When Ca2DySi3 (Cmcm) is calculated with r2SCAN, the volume is 23 Å^3/atom.
In experiments on RbLaO2 (R-3m), the volume is 19.82 Å³/atom (diffraction). We ran r2SCAN+rVV10 on rhombohedral RbLaO2 (rubidium lanthanum oxide) (R-3m) and found that its volume is 20 Å^3/atom.
In the lab, Na3YCl6 (P21/c) shows a volume of 25.23 Å³/atom (293 K, diffraction). We ran r2SCAN+rVV10 on trigonal Na3YCl6 (sodium yttrium chloride) (P-31c) and found that its volume is 25 Å^3/atom.
When tetragonal RbPb2F5 (rubidium lead fluoride) (I4/mcm) is calculated with r2SCAN, the volume is 19 Å^3/atom.
In experiments on SrNiGe (Pnma), the volume is 22.71 Å³/atom (293 K, diffraction). We ran r2SCAN on orthorhombic SrNiGe (strontium nickel germanide) (Cmce) and found that its volume is 23 Å^3/atom.
Experiment gives SrTe3O8 (P42/m) a volume of 13.15 Å³/atom (295 K, diffraction). When SrTe3O8 (P42/m) is calculated with r2SCAN, the volume is 13 Å^3/atom.
When orthorhombic CsZn2AlS4 (cesium zinc aluminum sulfide) (Ima2) (spin polarization neglected) is calculated with r2SCAN+rVV10, the volume is 28 Å^3/atom.
In experiments on ScS (Fm-3m), the volume is 17.23 Å³/atom (diffraction). We ran r2SCAN on hexagonal ScS (scandium sulfide) (P63/mmc) and found that its volume is 18 Å^3/atom.
When K2Sn2O3 (R-3m) is measured, the volume is 21.28 Å³/atom (diffraction). We ran r2SCAN on cubic K2Sn2O3 and found that its volume is 21 Å^3/atom.
When cubic Tl3TaSe4 (thallium tantalum selenide) (I-43m) is calculated with r2SCAN+rVV10, the volume is 30 Å^3/atom.
We ran r2SCAN+rVV10 on LiBiCr2O8 (I-4) and found that its volume is 12 Å^3/atom.
When tetragonal Ba2ZnAsN (P4/mmm) is calculated with r2SCAN+rVV10, the volume is 25 Å^3/atom.
We ran r2SCAN on tetragonal LiSiON (P42/m) and found that its volume is 10 Å^3/atom.
When monoclinic MgInAlO4 (magnesium indium aluminum oxide) (C2/m) is calculated with r2SCAN, the volume is 11 Å^3/atom.
We ran r2SCAN+rVV10 on hexagonal Na3Tb5Cl18 (sodium terbium chloride) (P-6) and found that its volume is 23 Å^3/atom.
We ran r2SCAN+rVV10 on La2SbP (R-3m) and found that its volume is 31 Å^3/atom.
We ran r2SCAN on rhombohedral Rh3Ga3Ge4 (rhodium gallium germanide) (R-3m) and found that its volume is 16 Å^3/atom.
When cubic NaPd intermetallic (Pm-3m) is calculated with PBE, the volume is 19 Å^3/atom.
We ran HSE06 on tetragonal Eu2PaO4Cl (P4/mmm) and found that its volume is 17 Å^3/atom.
We ran r2SCAN on rhombohedral LaAuO2 (lanthanum gold oxide) (R-3m) and found that its volume is 19 Å^3/atom.
When CoB (Pnma) is measured, the volume is 7.86 Å³/atom (diffraction). We ran r2SCAN on CoB (Pnma) and found that its volume is 8 Å^3/atom.
When orthorhombic RbPbF3 (rubidium lead fluoride) (Pnma) is calculated with LDA, the volume is 19 Å^3/atom.
In experiments on BaZnF4 (Cmc21), the volume is 14.79 Å³/atom (10 K, diffraction). We ran r2SCAN on BaZnF4 (Cmc21) and found that its volume is 15 Å^3/atom.
As measured, GdCu (Pm-3m) has a volume of 21.47 Å³/atom (diffraction). We ran r2SCAN on cubic GdCu intermetallic (Pm-3m) and found that its volume is 21 Å^3/atom.
When half-Heusler LiMgSb (F-43m) is calculated with r2SCAN, the volume is 24 Å^3/atom.
We ran r2SCAN on monoclinic PbHfGeTe4 (P21/m) and found that its volume is 34 Å^3/atom.
We ran r2SCAN+rVV10 on tetragonal ThNH (P42/mmc) and found that its volume is 15 Å^3/atom.
We ran LDA on tetragonal Mg2RhAu intermetallic (P4/mmm) and found that its volume is 15 Å^3/atom.
Measurements on SnF4 (I4/mmm) find a volume of 13.01 Å³/atom (diffraction). When SnF4 (I4/mmm) is calculated with r2SCAN+rVV10, the volume is 13 Å^3/atom.
We ran r2SCAN on hexagonal Sr2Au3TaO6 (strontium gold tantalum oxide) (P6322) and found that its volume is 17 Å^3/atom.
We ran PBEsol on rhombohedral Li2Er8H8S9 (R-3m) and found that its volume is 14 Å^3/atom.
We ran r2SCAN+rVV10 on LuAuBi (F-43m) and found that its volume is 26 Å^3/atom.